Computed values

Calculations on ilmenite-type MgSnO3 with PET-OMat-S (machine-learned potential) yield a bulk modulus of 139 GPa.
With r²SCAN, we obtain for Ru4Pt2NiAl7 in P4mm, #99 (ε_[110] = +1.2%, uniaxial) a mean transverse strain ε_trans of -0.289 %.
Calculations on a sheet of Hf3VSSe7 with BLYP yield a magnetization M of 0.10 μ_B/atom.
With r²SCAN+rVV10, we obtain for Be2CrCo in Fm-3m, #225 (remark: doubtful: it includes the strain energy of another functional's geometry) a heat of formation of -0.05 eV per atom.
With GGA-PBE, we obtain for tetragonal BaO2 ((100) in-plane biaxial strain of +1.6%) an average volume per atom of 18.1 Å3/atom. As measured, unstrained BaO2 (I4/mmm) has a volume of 16.52 Å³/atom (diffraction).
With PBE0@PBE, we obtain for HfZrO4 in Cmmm, #65 a calculated lowest direct bandgap of 6.470 eV.
With GGA-PBEsol, we obtain for LiSrGaP2 in I-4m2, #119 a calculated lowest direct bandgap of 0.791 eV.
Calculations on FePt2Ni in Pmmm with GGA-PBEsol yield a distance from iron to the furthest atom in its first coordination sphere of 2.692 angstrom.
Calculations on Sn2GeSiO8 in I-4, #82 with GGA-PBEsol yield a CBM effective mass of 0.21 m0.
Calculations on Ga3AlP4 in Amm2 (-2% biaxial strain in the (001) plane) with PET-OMAD-S (machine-learned potential) yield an energy difference ΔE with respect to the unstrained lattice of 6.224 meV atom⁻¹ and a mean in-plane stress (negative in compression) of -2.526 GPa.
With r²SCAN, we obtain for bcc Cs an average volume per atom of 122.0 Å3/atom. Experimentally, it has a volume of 111.66 Å³/atom (78 K, diffraction).
Calculations on an ultrathin sheet of WHfSe4 with vdW-DF-C09 yield a D(E) averaged from about 0.2 eV below to about 0.2 eV above EF of 0.509 states/eV per atom.
With r²SCAN, we obtain for ZrN in P63/mmc, #194 (ε_[0001] = -0.5%, uniaxial) (remark: doubtful) a ⟨vF⟩ of 4.691 10⁵ m/s.
Calculations on Zr3TiO8 in C222, #21 ((100) in-plane biaxial strain of -1.5%) with GLLB-SC yield a calculated bandgap of 5.44 eV.
Calculations on Ge6SeTe5 in Cm, #8 ((001) in-plane biaxial strain of -1%) with HSE06@PBE yield a calculated lowest direct bandgap of 1.005 eV.
Calculations on RbThCuS3 in Cmcm, #63 with GGA-PBEsol yield an average volume per atom of 25.5 Å3/atom.
With GGA-PBE, we obtain for an ultrathin sheet of HfSSe (+1.5% in-plane biaxial strain) (remark: without LO-TO splitting) a highest optical phonon frequency at Γ of 293 cm-1.
Calculations on Hf3ZrSe8 in P-4m2, #115 with MACE-MPA-0 (machine-learned potential) yield a heat of formation of -1.01 eV per atom.
With GGA-PBEsol, we obtain for thortveitite-type In2Si2O7 (P = 12 GPa) a length of lattice vector a of 6.529 angstrom, a lattice constant b of 8.352 angstrom, a c-axis length of 4.634 angstrom, a mass density of 5.335 g/cm3, an average nearest-neighbor distance ⟨dNN⟩ of 1.700 angstrom and a minimum distance from Si to its nearest neighbors of 1.606 angstrom. In the lab, In2Si2O7 (C2/m) shows a = 6.626, b = 8.604, c = 4.707 Å (single crystal, 300 K, single-crystal X-ray diffraction, on the paper's own axes). In the lab, In2Si2O7 (C2/m) at ambient pressure shows a density of 5112 kg/m³.
Calculations on Ge3Si in P-4m2, #115 (ε_[001] = +1%, uniaxial) with HSE06@PBE yield a calculated bandgap of 0.66 eV.
Calculations on MgNa2SnSe4 in C2/m, #12 with GGA-PBEsol (remark: doubtful: it includes the strain energy of another functional's geometry) yield a heat of formation of -0.90 eV per atom.
With HSE06@PBE, we obtain for LiAgAu2I8 in P-1, #2 (remark: doubtful: the step to a band edge, which was taken from another method's bands, may not hold here) a calculated bandgap of 0.94 eV.
Calculations on PbSnO3 in Amm2, #38 ((010) in-plane biaxial strain of +0.75%) with PET-MAD-S 1.6 (machine-learned potential) yield an average volume per atom of 14.0 Å3/atom. When unstrained PbSnO3 (Fd-3m) is measured, the volume is 15.39 Å³/atom (diffraction).
With GGA-PBEsol, we obtain for HfZr3O8 in Amm2, #38 (ε_[100] = +1%, uniaxial) (remark: doubtful) a directional harmonic mean hole mass ⟨1/mh*⟩⁻¹ of 1.566 m0.
With r²SCAN, we obtain for VWO5 in I4mm, #107 (P = 6 GPa) a calculated bandgap of 0.00 eV.
With LDA, we obtain for beta-GeTe a GH of 47.32 GPa, an E_Hill of 112.5 GPa, an elastic stiffness constant C11 of 181.2 GPa, an elastic stiffness constant C12 of -0.20 GPa and an elastic stiffness constant C44 of 29.65 GPa. Experiment gives GeTe (R3m) a shear modulus of 23.4 GPa (ultrasonic pulse-echo time of flight) and a Young's modulus of 50.9 GPa (resonant ultrasound spectroscopy at room temperature).
Calculations on rock-salt AgCl in Fm-3m, #225 ((111) in-plane biaxial strain of -1%) with GW (G0W0 from PBE) yield a calculated lowest direct bandgap of 4.492 eV. As measured, unstrained AgCl (Fm-3m) has a smallest direct gap of 5.15 eV.
With GGA-PBEsol, we obtain for Au4NiIn2Sn in Pmm2, #25 (remark: doubtful: the k-mesh, or the interpolation on it, may be too coarse) a D(E) averaged from about 0.2 eV below to about 0.2 eV above EF of 0.451 states/eV per atom.
Calculations on Ba2ZrTaO6 in P4/mmm, #123 with GGA-PBEsol yield a lowest ω_opt(Γ) (< 0 if imaginary) of 92.96 cm-1.
With GGA-PBE, we obtain for an ultrathin sheet of ZrSSe a VBM depth below vacuum of 5.82 eV.
Calculations on LiGaTe2 in R3m, #160 with AM05 yield a calculated bandgap of 0.00 eV. In the lab, LiGaTe2 (chalcopyrite, I-42d) shows a band gap of 2.31 eV.
Calculations on Hf2ZrAl in Pmm2, #25 ((010) in-plane biaxial strain of +1.6%) with PET-MAD-S 1.6 (machine-learned potential) yield an average volume per atom of 21.4 Å3/atom.